{"compound": "Ag2AuTlTiTe4", "space_group": "P-42m", "method": "HSE12", "remark": "without LO-TO splitting", "highest-frequency Γ mode without LO–TO splitting [1/cm]": 274}
{"compound": "Mg2La2Pd", "space_group": "I4/mmm", "method": "DFT-PBEsol", "remark": "without LO-TO splitting", "highest-frequency Γ mode without LO–TO splitting [1/cm]": 218}
{"compound": "Ta4SiCN2", "space_group": "#25", "method": "DFT-PBEsol", "remark": "without LO-TO splitting", "highest-frequency Γ mode without LO–TO splitting [1/cm]": 606}
{"compound": "AlCuIrTa", "space_group": "#216", "method": "DFT-r2SCAN", "remark": "without LO-TO splitting", "highest-frequency Γ mode without LO–TO splitting [1/cm]": 285}
{"compound": "coesite (SiO2)", "space_group": "#15", "system": "under biaxial strain of +1% in the (010) plane, other dimensions fixed", "method": "DFT-r2SCAN", "remark": "without LO-TO splitting", "highest-frequency Γ mode without LO–TO splitting [1/cm]": 1209, "measured": "unstrained SiO2 (rutile (stishovite), P42/mnm): highest zone-centre phonon 967 cm⁻¹ (Raman scattering)"}
{"compound": "ScBaSiF", "space_group": "#129", "system": "biaxial ε∥ = -1.5%, (100) plane", "method": "DFT-PBEsol", "remark": "without LO-TO splitting", "highest-frequency Γ mode without LO–TO splitting [1/cm]": 315}
{"compound": "W5AlTa4", "space_group": "#123", "system": "biaxial ε∥ = -0.5%, (001) plane", "method": "DFT-PBEsol", "remark": "without LO-TO splitting", "highest-frequency Γ mode without LO–TO splitting [1/cm]": 351}
{"compound": "Ga3CdCa", "space_group": "#119", "method": "DFT (LDA)", "remark": "without LO-TO splitting", "highest-frequency Γ mode without LO–TO splitting [1/cm]": 260}
{"compound": "Ir2VTa", "space_group": "#119", "system": "at the lattice parameters of TaCoIr2", "method": "DFT-HSE06", "remark": "without LO-TO splitting", "highest-frequency Γ mode without LO–TO splitting [1/cm]": 317}
{"compound": "SrLi2Al3", "space_group": "P6/mmm", "method": "PET-MAD-S 1.6 (machine-learned potential)", "remark": "without LO-TO splitting", "highest-frequency Γ mode without LO–TO splitting [1/cm]": 424}
{"compound": "Sr2MgAg", "space_group": "P4mm", "method": "PET-OMAD-S (machine-learned potential)", "remark": "without LO-TO splitting", "highest-frequency Γ mode without LO–TO splitting [1/cm]": 201}
{"compound": "SrSnF6", "space_group": "R-3m", "method": "DFT-PBEsol", "remark": "without LO-TO splitting", "highest-frequency Γ mode without LO–TO splitting [1/cm]": 581}